Computed values

| Compound | Symmetry | Case | Theory | Mean atomic volume [Å³ per atom] | expt. |
|---|---|---|---|---|---|
| cubic SrF2 | Fm-3m | +0.75% biaxial strain in the (110) plane | PET-OMAD-S (machine-learned potential) | 16 | unstrained SrF2 (Fm-3m): volume = 16.26 Å³/atom (diffraction) |
| RhCu | Pmmn, #59 | - | PBEsol | 13 | - |
| ordered In$_{0.5}$Al$_{0.5}$N | P3m1, #156 | - | revTPSS | 13 | - |
| Na | Im-3m, #229 | - | r²SCAN | 38 | volume = 37.98 Å³/atom (78 K, diffraction) |
| zinc-blende AlAs | F-43m | at 2 GPa | GFN1-xTB (tight binding) | 21 | AlAs (F-43m) at ambient pressure: volume = 22.67 Å³/atom (diffraction) |
| defect chalcopyrite HgAl$_2$Se$_4$ | - | - | PBEsol | 25 | volume = 24.99 Å³/atom (diffraction) |
| bcc V | - | - | AM05 | 13 | volume = 13.83 Å³/atom (diffraction) |
| VNbCN | P3m1, #156 | - | PBEsol | 10 | - |
| B2 CoGa | - | - | LDA | 11 | volume = 11.98 Å³/atom (diffraction) |
| zinc-blende CdTe | F-43m | at 4.5 GPa | Stillinger-Weber (force field) | 30 | CdTe (F-43m) at ambient pressure: volume = 34.01 Å³/atom (diffraction) |
| 2H-SiC | P63mc | -2.4% uniaxial strain along [0001] | LDA | 10 | unstrained SiC (P63mc): volume = 10.34 Å³/atom (diffraction) |
| La2O2Te | I4/mmm | +3% biaxial strain in the (001) plane | PET-OMAD-S (machine-learned potential) | 22 | unstrained La2O2Te (I4/mmm): volume = 22.13 Å³/atom (diffraction) |
| InN | - | +4.5% (0001) biaxial strain | GFN1-xTB (tight binding) | 18 | unstrained InN (P63mc): volume = 15.39 Å³/atom (diffraction) |
| B20 CoSi | P213 | at 1.5 GPa | PET-OMAD-S (machine-learned potential) | 10 | - |
| RuSe$_2$ | P4$_2$/mnm, #136 | - | PBE | 21 | RuSe2 (Pa-3): volume = 17.42 Å³/atom (diffraction) |
| LuPd$_2$Sb | Fm-3m, #225 | - | LAK | 20 | - |